PBEsol predicts that substitutional Ag on the Pb site (Ag_Pb) in PbLi3 (Fm-3m) (1 out of 8) has a cell parameter a of 6.583 Å, a mean dopant–neighbour distance over the 8 closest atoms of 2.833 Å and a ΔV/V (per-atom volumes) of -0.989 %.

PBE gives the (010) face of NbLaBa2O6 (C2/m) (9.2 Å thick film) a nearest-neighbor distance averaged over all atoms of 2.175 Å, a distance between the top and bottom atomic planes of the slab of 8.663 Å and a shortest nearest-neighbor distance of 1.856 Å.

PET-MAD-S 1.6+D3(BJ) (machine-learned potential) predicts that a neutral missing Se atom (V_Se) (site 3 of 3) in ordered Sn0.5Ge0.5S0.5Se1.5 (P3m1) (24-atom supercell, elemental reference states) has a defect formation energy of 0.9 eV.

PBE predicts that the (111) face of Fe (Fm-3m) (7.9 Å thick film) (remark: doubtful) has a surface energy per unit area of 2.8 J m-2. When Fe (phase not stated) is measured, the mean surface energy is 1.95 J/m² (solid-vapor surface).

rigid-ion Morse (force field) gives the (100) face of ZrBaO3 (I4/mcm) (6.0 Å thick film) (remark: doubtful) a surface energy per unit area of 1.9 J m-2.

PBEsol predicts that brannerite-type CdV2O6 (C2/m) has a shortest nearest-neighbor distance of 1.681 Å.

PBE predicts that substitutional Mg on the Al site (Mg_Al) (site 2 of 2) in ordered In0.25Ga0.25Al0.5N (Pm) (1 out of 8) has a cell parameter a of 5.323 Å, a lattice constant b of 3.248 Å, a lattice constant c of 5.704 Å, a mean dopant–neighbour distance over the 4 closest atoms of 2.101 Å and a ΔV/V (per-atom volumes) of 1.160 %.

PBEsol predicts that AlGa2N3 (I-4m2) has a volume per atom of 11 A^3/atom.

PBE predicts that the (11-20) face of Ga2NP (P3m1) (5.3 Å thick film) has an electron affinity of 4.3 eV.

PBEsol gives B11 TiAg (P4/nmm) a volume per atom of 17 A^3/atom. In the lab, TiAg (P4/mmm) shows a volume of 17.17 Å³/atom (diffraction).

PBEsol gives NiPt2Pd3SiGe2 (Pm) a formation enthalpy of -0.6 eV per atom.

AM05 predicts that ordered In0.25Al0.25Ga0.5As0.25P0.25Sb0.5 (Cm) has a volume per atom of 26 A^3/atom.

GW (G0W0 from PBE) gives zinc blende ZnS a calculated Eg of 3.4 eV. In the lab, ZnS (F-43m) shows a band gap of 3.6 eV (sphalerite).

PW91 predicts that H substituting for F in VF2 (P42/mnm) (under +0.5% of biaxial strain in the (001) plane, 1 in 16) has a calculated largest gap near EF of 0.655 eV and a calculated energy of the lowest unoccupied state relative to the highest occupied state of 0.655 eV.

WC gives ordered Zn0.5Cd0.5Te (R3m) a calculated largest gap near EF of 0.640 eV and a calculated energy of the lowest unoccupied state relative to the highest occupied state of 0.640 eV.

PBE predicts that ordered Sn0.5Ge0.5O2 (P2_1/c) has a cell parameter a of 5.541 Å, a lattice constant b of 4.693 Å, a lattice constant c of 5.556 Å, a mass density of 6.351 g/cm³, a nearest-neighbor distance averaged over all atoms of 1.936 Å and a conventional unit cell angle β of 112.5 deg.

SevenNet-l3i5 (machine-learned potential) predicts that Ni3Pd2 (I4/mmm) (remark: doubtful: it relaxed to a cell whose proportions differ from the given one's by over 8%) has a lowest Γ-point phonon frequency excluding acoustic modes (imaginary reported as negative) of 73.17 cm-1.

r2SCAN predicts that the (101) face of GaHf2 (I4/mcm) (10.4 Å thick film) has a density of states within about 0.2 eV of the Fermi energy of 0.842 states/eV per atom.

PBE+D3(BJ) gives Bi substituting for Te (site 3 of 3) in HfSeTe (P3m1) (16.7% Bi) a density of states within about 0.4 eV of the Fermi energy of 0.279 states/eV per atom.

PBEsol gives alpha-quartz SiO2 a calculated Eg of 5.7 eV. In experiments on SiO2 (P3221), the band gap is 9.0 eV (quartz, approximate).

r2SCAN gives cubic KBH4 (F-43m) (remark: doubtful: it includes the strain energy of another functional's geometry) a formation enthalpy of -0.4 eV per atom. In experiments on it, the formation enthalpy is -227 kJ/mol (cubic, 298 K).

HSE06@PBE predicts that Al2GeSiO7 (Cm) has a calculated Eg of 5.6 eV.

vdW-DF-cx predicts that a sheet of BAs (P63/mmc) (1 layer) has an electron affinity of 4.2 eV.

PBEsol gives substitutional Al on the Fe site (Al_Fe) (next to 6 Fe and 5 Ge) in Fe3Ge2 (P-6m2) (Al doping level: 16.7%) a cell parameter a of 3.949 Å, a lattice constant c of 4.985 Å, a mean dopant–neighbour distance over the 11 closest atoms of 2.596 Å and a ΔV/V (per-atom volumes) of 3.670 %.

PBE predicts that Al4NiCo2Pt (P4/mmm) has a mass density of 7.959 g/cm³, a nearest-neighbor distance averaged over all atoms of 2.509 Å, a cell parameter a of 2.843 Å, a lattice constant c of 12.38 Å, a mean bond length at the Ni site for 8-fold coordination of 2.502 Å and a mean bond length at the Co site for 8-fold coordination of 2.479 Å.

PBE gives the (010) face of NiCoGeSi (Pmn2_1) (10.6 Å thick film) a density of states within about 0.2 eV of the Fermi energy of 0.768 states/eV per atom.

HSE06 gives TiAg2BaS4 (I222) a calculated lowest direct bandgap of 1.256 eV.

SevenNet-0+D3(BJ) (machine-learned potential) gives Na3LiTa2Nb2O12 (Cm) a formation enthalpy of -2.4 eV per atom.

PBEsol gives S substituting for N in Ti2InN (P63/mmc) (1 in 8) a cell parameter a of 3.095 Å, a lattice constant c of 13.93 Å, a mean dopant–neighbour distance over the 6 closest atoms of 2.263 Å and a ΔV/V (per-atom volumes) of 3.037 %.

PBE+D3(BJ) predicts that KCsO (F-43m) (remark: doubtful: it includes the strain energy of another functional's geometry) has a formation enthalpy of -1.0 eV per atom.

PBE gives AlCuPt (Ima2) a volume per atom of 14 A^3/atom.

optB88-vdW gives In2Au2CuAg3 (Pmm2) a density of states within about 0.4 eV of the Fermi energy of 0.287 states/eV per atom and an alloy formation enthalpy from the Pmm2 parent compounds Ag3Cu3In2 and Ag3Au3In2 of -17.57 meV per atom.